Computed values

| formula | space group | system | theory | remark | mean atomic volume [Å3/atom] | observed |
|---|---|---|---|---|---|---|
| trigonal Mg2SeBr2 | No. 164 | - | r2SCAN+D3(BJ) | - | 23.8 | - |
| beta-TeO3 | - | (10-10) in-plane biaxial strain of -1.6% | r2SCAN | - | 11.3 | unstrained TeO3 (R-3c): volume 11.35 Å³/atom (diffraction) |
| monoclinic ordered Mg0.5CdZn0.5SO | No. 6 | - | PBEsol | - | 17.7 | - |
| orthorhombic SrAg2GaGe | No. 44 | - | r2SCAN | - | 21.8 | - |
| cubic ZrSi | No. 221 | - | r2SCAN | - | 18.2 | ZrSi (Cmcm): volume 17.49 Å³/atom (diffraction) |
| monoclinic FrInS2 | No. 15 | - | r2SCAN | - | 36.3 | - |
| tetragonal Sc2InN3 | No. 139 | (001) in-plane biaxial strain of +0.75% | r2SCAN | - | 12.0 | - |
| cubic Cr7Ge | No. 200 | - | r2SCAN+SOC | - | 11.7 | - |
| LaAuZn2Ge | I4mm | - | PET-OMat-S (machine-learned potential) | - | 20.6 | - |
| TaPt | Pmma | -2% uniaxial strain along [001] | EAM (force field) | doubtful: it relaxed to a cell whose proportions differ from the given one's by over 8% | 16.6 | - |
| trigonal Na3Nb2BiO9 | No. 164 | - | optB88-vdW | - | 13.3 | - |
| monoclinic ScGa | No. 11 | - | LDA | - | 18.7 | ScGa (Cmcm): volume 19.98 Å³/atom (diffraction) |
| trigonal LaTiBiO6 | No. 149 | - | r2SCAN | - | 14.3 | - |
| ZrTiZnN | P2/m | - | PBEsol | - | 14.4 | - |
| B1 AlN | - | - | PBEsol | - | 8.3 | AlN (P63mc): volume 10.43 Å³/atom (diffraction) |
| hexagonal LaAlSi | No. 187 | - | MACE-MPA-0 (machine-learned potential) | - | 22.9 | - |